DFT (PBEsol) predicts that rock-salt lithium bromide(001) [Fm-3m, #225] (13.5 Å thick layer) has an electron affinity (EA) of 1.66 eV. DFT (PBEsol) gives LiMnPO4 [I-4] a unit-cell edge length a of 4.828 Å and a c-axis lattice parameter of 7.444 Å. PET-OMat-S (machine-learned potential) gives orthorhombic Ta2AsP(100) [Imm2, #44] (8.4 Å thick layer) a surface energy per unit area of 2.33 J/m². HSE06@PBE predicts that the (001) surface of rutile HfO2 [P42/mnm] (4.9 Å film) has a computed band gap E_g of 4.11 eV. Experiment gives bulk HfO2 (monoclinic, P21/c) a band gap of 6.0 eV (approximate). DFT (PBEsol) predicts that the point defect V_In⁰ in orthorhombic Al3InSb2As2 [Pmm2, #25] (32-atom supercell) has a mean outward NN displacement Δr around the defect of -0.373 Å and a maximum change in position of a host atom of 0.583 Å. DFT (PBE) gives rock-salt europous oxide a V/N of 16.2 Å³ per atom. In experiments on it, the volume is 17.01 Å³/atom (diffraction). hybrid DFT (HSE06) gives the (110) surface plane of cubic CdO (cadmium monoxide) [F-43m, #216] (7.1 Å thick layer) an electron affinity (EA) of 4.83 eV. DFT-LDA predicts that orthorhombic MgHf2O5(001) [Cmcm, #63] (10.4 Å thick layer) has an electron affinity (EA) of 1.82 eV. hybrid DFT (HSE06) predicts that the point defect Pb_In in a sheet of InGaSe2 (substituted fraction x = 1/9) (remark: doubtful) has a net μ_spin per cell of 1 Bohr magnetons. DFT (PBEsol) predicts that orthorhombic Li4C2PN3 [Amm2, #38] has a mixing enthalpy with respect to I4/mmm Li2CN2 and I4/mmm Li2CP2 of 52.01 meV atom⁻¹. PET-MAD-S 1.6 (machine-learned potential) predicts that rhombohedral TaNb2N3(10-10) [R32, #155] (5.9 Å thick layer) has a surface energy per unit area of 3.32 J/m². DFT-LDA predicts that hexagonal Sc2In [P6_3/mmc, #194] (remark: doubtful: it includes the strain energy of another functional's geometry) has a ΔH_f of -0.45 eV atom⁻¹. DFT (PBEsol) gives a neutral Ge vacancy (next to 2 Ge, 1 Mo, 3 Si and 4 W) in W2Mo2Ge3Si5 [Pm] (24-atom cell) an average DOS within approximately ±0.4 eV of the Fermi level of 0.392 states/eV per atom. DFT (PBE) predicts that tetragonal HfZrGe2O8 [I-4m2, #119] has a ΔH_f of -2.57 eV atom⁻¹. DFT (r2SCAN) predicts that Ta2Nb2AsP3 [Cm] has a unit-cell edge length a of 11.99 Å, a unit-cell parameter b of 3.368 Å, a c-axis lattice parameter of 6.700 Å and an interaxial angle β in the conventional cell of 106.2 deg. DFT-LDA gives 9R-zinc monosulfide a V/N of 18.7 Å³ per atom. Experiment gives ZnS (8-layer polytype, P63mc) a volume of 19.71 Å³/atom (diffraction).